crystal & symmetry & case & functional & remark & calculated VBM–CBM gap [eV] & experiment \\
\hline
orthorhombic CdSbP & I2_12_12_1 & with the lattice vectors of CdAsP & r2SCAN meta-GGA & - & 0.4 & - \\
anatase (TiO2) & - & under +4.5% shear between [100] and [001] & HSE06 hybrid DFT & - & 3.6 & unstrained TiO2 (anatase, I41/amd): band gap = 3.2 eV (bulk value) \\
monoclinic Ca2ReNi2 & C2/m & with the lattice vectors of Ca2MnNi2 & DFT (PBEsol) & - & 0.0 & - \\
tetragonal HfGeO4 & I4_1/amd & - & DFT-LDA & - & 4.3 & - \\
cubic RbCdIrH6 & F-43m & - & N12 & - & 2.7 & - \\
orthorhombic InAlPAs & Pmm2 & with the lattice vectors of InGaPAs & M06-SX & - & 1.8 & - \\
L12 ZrAl3 & - & external pressure of 12 GPa & HISS & - & 0.0 & ZrAl3 (tetragonal, I4/mmm) at ambient pressure: band gap = 0 eV (a metal, no gap) \\
rhombohedral Ga4Al3Sb4As3 & R3m & - & HISS+SOC & - & 0.4 & - \\
rhombohedral S & - & external pressure of 0.5 GPa & HSE06+D3 & - & 3.3 & S (native sulfur, Fddd) at ambient pressure: band gap = 2.6 eV (approximate) \\
wurtzite BeSe & P63mc & - & HSE06 hybrid DFT & - & 4.2 & BeSe (F-43m): band gap = 4.2 eV \\
tetragonal YZrTe & P4/nmm & with the lattice vectors of ScZrTe & DFT-LDA & - & 0.0 & - \\
Ba2CuZn & R3m & at 3 GPa & HSE06 hybrid DFT & - & 0.0 & - \\
monoclinic In3GaTe2SeS & Cm & - & HSE06+D3(BJ) & - & 1.1 & - \\
rock-salt SrS & Fm-3m & +0.8% uniaxial deformation along [111] & DD-r2SCANH & - & 4.2 & unstrained SrS (Fm-3m): band gap = 4.1 eV \\
rhombohedral Ca2AsPS6 & R3 & +1% equibiaxial strain in (0001), other strain components zero & rVV10 & - & 2.1 & - \\
orthorhombic Ga2BP3 & Cmc2_1 & - & HISS & - & 2.2 & - \\
MgCdO2 & R3m & - & HSE06 hybrid DFT & - & 2.2 & - \\
monoclinic TlPS2Se2 & C2 & with the lattice vectors of InPS2Se2 & HSE06 hybrid DFT & - & 1.7 & - \\
orthorhombic CsAg2F3 & Immm & - & DD-r2SCANH & - & 4.2 & - \\
orthorhombic BaGe2O3 & Imma & - & r2SCAN meta-GGA & - & 1.6 & - \\
Ba2MgS2Br2 & I4/mmm & - & HSE06 hybrid DFT & - & 3.4 & - \\
GaBN2 & P-4m2 & - & mBEEF & - & 3.8 & - \\
cubic ZnLi3 & Pm-3m & - & HSEsol & - & 0.0 & - \\
monoclinic Zn5S3Te2 & C2 & - & DD-r2SCANH & - & 2.9 & - \\
tetragonal CuHg2BS4 & I-4 & +1.5% [100] uniaxial strain, lateral dimensions fixed & HSE06 hybrid DFT & - & 1.2 & - \\
8H-ZnS & - & +1.6% equibiaxial strain in (11-20), other strain components zero & GW (G₀W₀@r2SCAN) & - & 3.4 & unstrained ZnS (8H, P63mc): band gap = 3.83 eV \\
tetragonal CuIn4AlSe8 & P-42m & - & HISS+SOC & - & 1.7 & - \\
trigonal InGaPSb & P3m1 & - & SCAN & doubtful: the gap is so narrow that the bands may be crossed or inverted & 0.1 & - \\
cubic LiZrRhPb & F-43m & with the lattice vectors of LiZrRhSn & HSE12s & - & 1.5 & - \\
zinc-blende CuO & - & +2.4% uniaxial deformation along [110] & MS-B86bl & - & 0.0 & - \\
1T-HfS2 & - & -3% uniaxial deformation along [11-20] & rev-vdW-DF2 & - & 0.7 & unstrained HfS2 (1T layered, P-3m1): band gap = 2.0 eV \\
trigonal HfZrSe2Te2 & P-3m1 & biaxial ε∥ = +0.5%, (0001) plane & rVV10 & - & 0.0 & - \\